Task: estimate the HSE06@PBE result for CdHgMg2Se4 in Pmm2 (shear strain of +4.5% between the [010] and [100] directions).
Answer: calculated smallest direct gap 1.687 eV

As measured, unstrained GaN (P63mc) has a band gap of 3.34 eV.
Task: estimate the HSE06@PBE result for hexagonal gallium nitride (biaxially strained by +2.4% in the (0001) plane).
Answer: calculated smallest direct gap 2.571 eV